According to MACE-MPA-0 (machine-learned potential), Sr2ZrSnO6 (C2/m) has a bulk modulus of 145 GPa.

According to HSE06, CuRh3Al4 (Pmmm) has a bulk modulus of 188 GPa.

According to HSE12, SrMgPtGe2 (I-4m2) has a bulk modulus of 80 GPa.

According to rVV10, Sn3TeSe5 (P3m1) has a bulk modulus of 34 GPa.

According to PBEsol, Al2Ga2SbAs3 (Pmm2) has a bulk modulus of 65 GPa.

According to PET-OMat-S (machine-learned potential), Pd2AgSn2 (P3m1) has a bulk modulus of 96 GPa.

At the PET-OMAD-S (machine-learned potential) level, K4Cu3Ag (Pmm2) shows a bulk modulus of 14 GPa.

When ScVO4 (I41/amd) is measured, the bulk modulus is 178 GPa (zircon, 300 K, high-pressure powder XRD). According to PBEsol, zircon-type ScVO4 (I41/amd) has a bulk modulus of 161 GPa.

According to PET-OMAD-S (machine-learned potential), CaIn2Te4 (I4/m) has a bulk modulus of 19 GPa.

According to MACE-MPA-0 (machine-learned potential), Mg2ZnCo2O5 (Imm2) has a bulk modulus of 122 GPa.

At the PBEsol level, Na2InGaSe4 (I-4) shows a bulk modulus of 26 GPa.

At the r²SCAN level, In5AsSb4 (I-4m2) shows a bulk modulus of 45 GPa.

According to PBEsol, Ti4C2AsP (P-6m2) has a bulk modulus of 189 GPa.

According to r²SCAN, Sc5InN6 (Pmmm) has a bulk modulus of 207 GPa.

According to PET-OMAD-S (machine-learned potential), InSnSb (P63mc) has a bulk modulus of 36 GPa.

At the PBEsol level, Ba2WO5 (C2/c) shows a bulk modulus of 89 GPa.